Simulation summary

With PET-OMAD-S (machine-learned potential), we obtain for rhombohedral Ga2Mg [#155] a V/N of 18.3 Å^3/atom. Measurements on Ga2Mg (P63/mmc) find a volume of 19.01 Å³/atom (diffraction).
Calculations on trigonal B2C8HgN8 [#164] (under biaxial strain of -1.5% in the (0001) plane) with rVV10 yield a V/N of 16.3 Å^3/atom.
With hybrid DFT (HSE06), we obtain for monoclinic CaO8P2Si [#12] a V/N of 11.1 Å^3/atom.
Calculations on cubic BaO3W [#221] with DFT (PBEsol) yield a V/N of 13.0 Å^3/atom.